Simulation summary

TaNbRu$_2$ intermetallic in P4/mmm, tungsten at the tantalum position, under -0.8% of biaxial strain in the (001) plane, 25% W by vdW-DF-C09 => density of states within about 0.4 eV of the Fermi level 0.856 states/eV per atom
titanium hydride (Ti$_4$H$_5$) in P$\bar{4}$2m, neutral titanium vacancy, 36-atom cell, H-rich by MACE-MPA-0 (machine-learned potential) => formation energy 1.62 eV
calcium cadmium phosphide (CaCd$_2$P$_2$) in P$\bar{3}$m1, (11$\bar{2}$0)-oriented surface, 8.5 Å film by HSE06 => calculated band gap 1.38 eV [measured: bulk CaCd2P2 (P-3m1): band gap = 1.58 eV (powder, photoluminescence)]
RuRh intermetallic in R$\bar{3}$m, neutral oxygen interstitial, 32-atom cell by PBEsol => density of states within about 0.4 eV of the Fermi level 1.083 states/eV per atom
(1 1 1) Au surface in Im$\bar{3}$m, 7.5 Å film by PBE (remark: doubtful: it includes the strain energy of another functional's geometry) => surface energy 0.85 J/m2 [measured: Au (Fm-3m): mean surface energy = 1.41 J/m² (at melting point, in vacuum, zero creep)]
Hf2ZrTiO8 in Pm, neutral O vacancy (site 2 of 8), 24-atom cell, from the pure elements by PBE (remark: doubtful) => formation energy 6.48 eV
Ga$_2$TeSe, two-dimensional (2D) nanosheet by PBEsol+D3(BJ) (remark: doubtful) => electron affinity 3.70 eV
titanium nickel silicide (TiNiSi$_4$) in P4/mmm, platinum at the nickel position, 1 in 4 by r²SCAN+rVV10 => density of states within about 0.4 eV of the Fermi level 0.305 states/eV per atom